We ran r2SCAN on MnPPd₅ (P4/mmm) and found that its calculated Eg is 0.0 eV.

We ran r2SCAN on Cd₃CsNaS₄ (R3m) and found that its volume per atom is 27 Å³ per atom.

When zirconium titanate (C2/m) is calculated with HSE06, the volume per atom is 13 Å³ per atom.

We ran HSE06 on LuZnGaO4 (R3m) and found that its calculated Eg is 4.1 eV.

We ran r2SCAN+D4 on tetragonal bismuth(III) oxybromide and found that its volume per atom is 21 Å³ per atom. As measured, BiOBr (P4/nmm) has a volume of 20.64 Å³/atom (diffraction).

When CuFe₂KO₄ (C2/m) is calculated with r2SCAN, the calculated minimum vertical gap between the valence and conduction bands is 1.81 eV.

We ran r2SCAN+rVV10 on MoNa₄O₅ (C2/m) and found that its calculated minimum vertical gap between the valence and conduction bands is 3.21 eV.

We ran r2SCAN0 on aluminium orthoborate (Pbcn) and found that its E_form is -3.0 eV atom⁻¹.

When Cu₂HfLi₂S₄ (P4̄2m) is calculated with PBE, the magnetic moment is 0.0 μ_B/atom.

When F₃O₃Tl₃W (R3̄) is calculated with r2SCAN+rVV10, the E_form is -2.1 eV atom⁻¹.

When AlLiO₁₀Si₄ (P2/c) is calculated with r2SCAN, the volume per atom is 13 Å³ per atom. As measured, AlLiO10Si4 (P2/c) has a volume of 13.25 Å³/atom (diffraction).

We ran r2SCAN on AlMnPd (P6₃/mmc) and found that its ρ_calc is 7.04 g/cm³, its formation energy ΔEcp relative to the most competing phases is 8 meV per atom, its energy of cohesion is 4.25 eV atom⁻¹ and its total DOS at the Fermi energy is 0.33 per eV per atom.